DFT results

At the PBEsol level, Cd2Ba (space group No. 74) shows a formation energy of -0.34 eV per atom.

At the r2SCAN level, PtPdHgIn (space group Pmmm) (at 16 GPa) (remark: doubtful) shows a lattice constant a of 3.721 Å, a lattice constant b of 4.155 Å, a lattice constant c of 4.186 Å and a longest distance from Pt to its first shell of neighbours of 2.949 Å.

At the TM level, ZnMnLa2As2S2 (space group No. 115) shows a largest spin moment on one atom of 3.798 μB.

According to r²SCAN+D3(BJ), tantalum disulfide (space group No. 166) (uniaxial strain ∥ [11-20]: -2%) has a volume of 19.5 Å³ per atom. When unstrained TaS2 (Fmm2) is measured, the volume is 35.06 Å³/atom (diffraction).

At the r2SCAN level, Rh8Mo (space group No. 139) ((001) in-plane biaxial strain of -1%) shows a strain normal to the (001) plane of 0.948 %.

At the GLLB-SC level, SiGeO4 (space group No. 82) (+5.4% shear, axes [100] and [001]) shows an electron effective mass of 0.61 electron masses.

According to PBEsol, AlIn5P4Sb2 (space group No. 156) has a volume of 27.4 Å³ per atom.

According to PET-OMat-S (machine-learned potential), B19 PtV has a bulk modulus of 209 GPa.

According to HSE06, In2B3N5 (space group No. 119) has a theoretical band gap of 1.70 eV.

According to HSE06, Zn3BeTeS3 (space group No. 38) has a theoretical band gap of 2.48 eV.

According to MS-PBEl, Ga2Pt2ScIn (space group No. 164) (P = 5 GPa) (remark: doubtful: the cell may not be fully relaxed) has a volume of 16.6 Å³ per atom.

At the GW (G0W0 from r²SCAN) level, C3H6MoN2O6 (space group No. 11) (P = 3 GPa) shows a theoretical smallest direct gap of 5.359 eV.